DFT results

GaAs was studied in a photovoltaic cell's simulation (drift-diffusion, with HSE06's gap and AMSET on r2SCAN's bands), where its monochromatic cell efficiency η at 450 nm equals 31.0 %, its FF (laser, λ = 450 nm) equals 84 %, its short-circuit responsivity under a 450 nm laser equals 362 mA/W and its open-circuit voltage under 450 nm laser illumination equals 1.02 V. Within HSE06 hybrid DFT, CuBSeS in I212121 is found to have a calculated smallest direct band-gap energy Eg,dir of 2.58 eV. Measurements on MnCo2Ge (Fm-3m) find a formation enthalpy of -126.4 kJ/mol (powder, 298 K, high-temperature direct synthesis calorimetry). Heusler MnCo2Ge was studied in r2SCAN meta-GGA, where its ΔEf equals -0.27 eV/atom. Na3B2H8 in No. 166 was studied in the RPA on a reaction (on r2SCAN's orbitals, with some energies from r2SCAN+rVV10) (remark: from its rivals), where its average E_des for full H2 desorption at the RPA level equals 1.09 eV per molecule. Within AFQMC on cohesion (with the RPA's size correction), Ca2NF in No. 166 is found to have an E_coh (AFQMC) of 4.499 eV/atom and a correlation fraction of the cohesive energy (E_coh^corr/E_coh) of 37 %. The (001) surface of Hf3V2Ga6 in Pmmn was studied in r2SCAN meta-GGA, where its work function equals 4.21 eV. Within r2SCAN meta-GGA, Mo2MnB2 in P4/mbm is found to have a crystallographic density Dx of 8.36 g/cm3, a decomposition energy ΔEd (compound minus competing phases) of -64 meV atom⁻¹, a cohesive energy of 5.86 eV/atom and a density of states at the Fermi level of 0.33 per eV per atom. Within r2SCAN meta-GGA, the ordered BeSn0.5Ge0.5P2(211) surface in No. 82 (remark: may be polar) is found to have a surface energy σ of 1.16 J m-2. Within HSE06 hybrid DFT, Bi2Ba4O in No. 107 is found to have a calculated Eg of 1.07 eV. Within diffusion Monte Carlo on cohesion (with LDA's fixed nodes, against r2SCAN), Ca2SbH in No. 63 is found to have a ΔE_coh (DMC − DFT) of -0.15 eV/atom. Within r2SCAN meta-GGA, Hf2NiAs in P21/m is found to have an atomic volume of 17.0 A^3/atom. In experiments on LaSi (Pnma), the formation enthalpy is -130 kJ/mol (298 K). Within r2SCAN meta-GGA, LaSi in No. 63 is found to have a ΔEf of -0.81 eV/atom. The (110) surface of ScMn2B2 in I4/mmm was studied in r2SCAN meta-GGA, where its work function equals 3.83 eV. Within r2SCAN meta-GGA, the CuCaP(11-24) surface in No. 194 is found to have a surface energy σ of 1.04 J m-2. Experiment gives Si (Fd-3m) a volume of 20.02 Å³/atom (298 K, diffraction). Within r2SCAN+rVV10, Si (treated as non-magnetic) is found to have an atomic volume of 20.1 A^3/atom. Within diffusion Monte Carlo on cohesion (with LDA's fixed nodes, against r2SCAN+rVV10), Ca3Te2O6Br2 in No. 12 is found to have a ΔE_coh (DMC − DFT) of -0.23 eV/atom. AlMn6ScGe5 in No. 187 was studied in r2SCAN meta-GGA, where its ΔEf equals -0.29 eV/atom. Within r2SCAN meta-GGA, C14 Laves phase ScTc2 in P63/mmc is found to have an atomic volume of 16.8 A^3/atom. The (0001) surface of Na3LaO3 in P-31m was studied in r2SCAN meta-GGA, where its surface energy σ equals 0.22 J m-2. SrCsPO4 in No. 11 was studied in r2SCAN meta-GGA, where its atomic volume equals 18.5 A^3/atom. Within r2SCAN meta-GGA, RuMn2Si in No. 216 is found to have a calculated Eg of 0.00 eV. Mo2Ca3O7 in No. 36 was studied in HSE06 hybrid DFT, where its ΔEf equals -2.52 eV/atom. Within r2SCAN+rVV10, the RaSbO2I(131) surface in No. 63 is found to have a surface energy σ of 0.45 J m-2. Within r2SCAN+DMFT at 600 K with a fixed double counting, paramagnetic, D019 Fe3Sn in P63/mmc is found to have a DMFT-calculated electronic gap of the paramagnet of 0.0 eV, a largest DMFT instantaneous on-site magnetic moment (z component) of 2.35 μB and a DMFT long-time local moment along one axis in the paramagnetic state, maximum over sites of 1.80 μB. Within AFQMC on cohesion (against r2SCAN), In2Ra3O5F2 in No. 139 is found to have a cohesive energy correction ΔE_coh from AFQMC of -0.01 eV/atom. In experiments on ZnCu2SiTe4 (I-42m), the density is 5.77 g/cm³ (stannite, 300 K, X-ray). Within r2SCAN+rVV10, stannite ZnCu2SiTe4 in No. 121 is found to have a crystallographic density Dx of 5.80 g/cm3, a decomposition energy ΔEd (compound minus competing phases) of 11 meV atom⁻¹ and a cohesive energy of 3.30 eV/atom. Ga3Co2La3 in No. 63 was studied in r2SCAN+Gutzwiller, where its DFT+Gutzwiller mass renormalization equals 1.16 and its RMS local magnetic moment along one axis on the most magnetic site (Gutzwiller approximation) equals 1.42 μB. VAl2O5 in No. 63 (bands: r2scan) was studied in r2SCAN meta-GGA, where its W (frontier d-orbital bandwidth) equals 2.20 eV, its dominant hopping parameter t for the frontier d bands equals 0.375 eV and its spread in frontier d-orbital energies εd equals 0.70 eV. Within a Pourbaix diagram (r2SCAN+rVV10, with tabulated energies of ions and oxides), RaSbO2Cl in Cmcm (pH: 7) is found to have an aqueous decomposition free energy ΔG_pbx at 1.23 V and pH 7 of 0.47 eV/atom, a fraction of non-O, non-H atoms dissolved or released as gas at pH 7 and 1.23 V of 100 % and a volume ratio of oxygen-containing solid products to the parent phase at pH 7 and 1.23 V of 0.0. Al2CoO4 spinel (start: HSE06) was studied in spin-polarised G0W0@HSE06, where its HSE06+G0W0 offset of the lowest empty d level above the conduction band minimum equals 0.51 eV. Within r2SCAN meta-GGA, Ti5Sr5O13 in No. 2 is found to have a calculated Eg of 0.00 eV. Ti5Mn3Y3Ca5O24 in No. 1 was studied in r2SCAN meta-GGA, where its ΔEf equals -3.28 eV/atom.